{"compound": "Zr4O", "space_group": "Pm-3m", "method": "r²SCAN", "volume [Å³/atom]": 18.9}
{"compound": "Ag2Al2STeSe2", "space_group": "C2", "method": "B1WC", "calculated VBM–CBM gap [eV]": 2.22}
{"compound": "Ti2VSi2", "space_group": "P4/mbm", "system": "+1% uniaxial strain along [110], other dimensions held", "method": "HSE06", "remark": "without LO-TO splitting", "maximum zone-center phonon frequency (no LO-TO splitting) [cm⁻¹]": 500}
{"compound": "InGaNBi", "space_group": "Pmn21", "system": "on the lattice of InGaNSb", "method": "r²SCAN", "wavenumber of the lowest-lying optical phonon at the Brillouin zone centre (negative if imaginary) [cm⁻¹]": 33.19}
{"compound": "chalcopyrite AgAlS2", "lab value": "band gap = 3.13 eV (chalcopyrite)", "method": "r2SCAN+D3(BJ)", "calculated VBM–CBM gap [eV]": 2.46}
{"compound": "Hf2PtSe6", "space_group": "R-3", "method": "rVV10", "remark": "without LO-TO splitting", "maximum zone-center phonon frequency (no LO-TO splitting) [cm⁻¹]": 208}
{"compound": "HfSe2Br2", "space_group": "C2/m", "method": "r2SCAN+rVV10", "conduction-band effective mass [m_0]": 0.63}
{"compound": "CsYHgBr6", "space_group": "P312", "method": "MGGAC", "remark": "doubtful", "hole effective mass (harmonic mean over directions) [m_0]": 5.201}
{"compound": "CdZnSeTe", "space_group": "R3m", "system": "+0.8% biaxial strain in the (10-10) plane", "method": "LDA", "volume [Å³/atom]": 28.0}
{"compound": "Y3Zr2N4", "space_group": "P-3m1", "method": "HSE06", "remark": "doubtful: it includes the strain energy of another functional's geometry", "heat of formation [eV/atom]": -1.62}
{"compound": "TlSiS3", "space_group": "P-31m", "system": "+1% biaxial strain in the (0001) plane", "method": "r2SCAN+D3(BJ)", "volume [Å³/atom]": 23.0}
{"compound": "CdMg2S2O", "space_group": "Cm", "method": "GGA-PBEsol", "hole effective mass (harmonic mean over directions) [m_0]": 0.472, "Voigt–Reuss–Hill shear modulus [GPa]": 19.57, "E_Hill [GPa]": 53.53, "frequency of the highest optical mode at Γ in the computed cell [cm⁻¹]": 473.7, "ΔE_mix vs. P3m1 CdMg2O3 and P3m1 CdMg2S3 [meV per atom]": 48.37, "VRH Poisson's ratio": 0.368}
{"compound": "HfOSe", "space_group": "P4/nmm", "method": "LDA", "calculated VBM–CBM gap [eV]": 0.91}
{"compound": "Nb5Mo3C4", "space_group": "Cm", "method": "GGA-PBEsol", "volume [Å³/atom]": 13.2}
{"compound": "ceria (CeO2)", "space_group": "Fm-3m", "system": "+4.5% shear strain between [001] and [110]", "lab value": "unstrained CeO2 (Fm-3m): electronic permittivity = 5.31 (single crystal, transmissivity and reflectivity), refractive index = 2.33 (mean index)", "method": "r²SCAN", "wavenumber of the lowest-lying optical phonon at the Brillouin zone centre (negative if imaginary) [cm⁻¹]": 258.6, "mean electronic dielectric constant ε∞": 6.898, "zero-frequency electronic refractive index (directional average)": 2.627}
{"compound": "LaAl", "space_group": "P21/m", "method": "r²SCAN", "volume [Å³/atom]": 30.0}
{"compound": "Hg4STe3", "space_group": "Cm", "method": "GGA-PBEsol", "volume [Å³/atom]": 32.1}
{"compound": "CaMgTl2BrCl5", "space_group": "P1", "method": "r²SCAN", "isotropic aggregate VS [km/s]": 1.735, "ΘD (elastic) [K]": 191.5}
{"compound": "cubic perovskite BaMoO3", "system": "-1% uniaxial strain along [001]", "method": "r²SCAN", "volume [Å³/atom]": 13.1}
{"compound": "Zn2Hg4Se5Te", "space_group": "P3m1", "method": "r²SCAN", "volume [Å³/atom]": 28.2}
{"compound": "NaAgC2N2", "space_group": "R-3m", "method": "GAM", "mean electronic dielectric constant ε∞": 2.652, "zero-frequency electronic refractive index (directional average)": 1.629, "optical anisotropy Δn (ne − no)": 0.176}
{"compound": "Na2YBiTe3Se", "space_group": "Pm", "system": "+2% biaxial strain in the (010) plane", "method": "PET-MAD-S 1.6 (machine-learned potential)", "E_strain [meV per atom]": 4.062, "average of the two in-plane principal stresses (tension taken as positive) [GPa]": 1.037}
{"compound": "NiRu", "space_group": "P4/mmm", "method": "GGA-PBEsol", "average DOS within approximately ±0.2 eV of the Fermi level [states/eV per atom]": 1.309, "average band velocity magnitude at EF [10⁵ m/s]": 3.850}
{"compound": "ScCuOS", "space_group": "P4/nmm", "method": "r²SCAN", "heat of formation [eV/atom]": -2.11}
{"compound": "Y3LuZn2In2", "space_group": "P-4m2", "method": "GGA-PBEsol", "volume [Å³/atom]": 23.4}
{"compound": "In4BN2Sb3", "space_group": "R3m", "method": "HSE06", "heat of formation [eV/atom]": 0.18}
{"compound": "Ca2V2O7", "space_group": "C2/m", "method": "GGA-PBEsol", "Voigt–Reuss–Hill shear modulus [GPa]": 30.03, "E_Hill [GPa]": 79.80, "frequency of the highest optical mode at Γ in the computed cell [cm⁻¹]": 921.2, "VRH Poisson's ratio": 0.329, "longitudinal sound velocity vl (polycrystalline) [km/s]": 6.223, "isotropic aggregate VS [km/s]": 3.144}
{"compound": "RbHS", "space_group": "R3m", "system": "on the lattice of CsHS", "method": "HSEsol", "calculated min. direct gap [eV]": 3.762}
{"compound": "MgIr4Zn2Ga", "space_group": "P4/mmm", "method": "GGA-PBEsol", "average DOS within approximately ±0.2 eV of the Fermi level [states/eV per atom]": 0.591, "Voigt–Reuss–Hill shear modulus [GPa]": 97.74, "E_Hill [GPa]": 254.7, "C11 [GPa]": 369.2, "C12 [GPa]": 111.5, "C13 [GPa]": 171.6}
{"compound": "CdAl4As4Te", "space_group": "R3m", "method": "PET-OMAD-S (machine-learned potential)", "compression modulus [GPa]": 61}
{"compound": "Sr4SeTe2S", "space_group": "Cmmm", "method": "HISS+SOC", "longitudinal sound velocity vl (polycrystalline) [km/s]": 4.133, "isotropic aggregate VS [km/s]": 2.441, "ΘD (elastic) [K]": 249.9}
{"compound": "Ca2AgIn", "space_group": "Fm-3m", "method": "LDA", "heat of formation [eV/atom]": -0.45}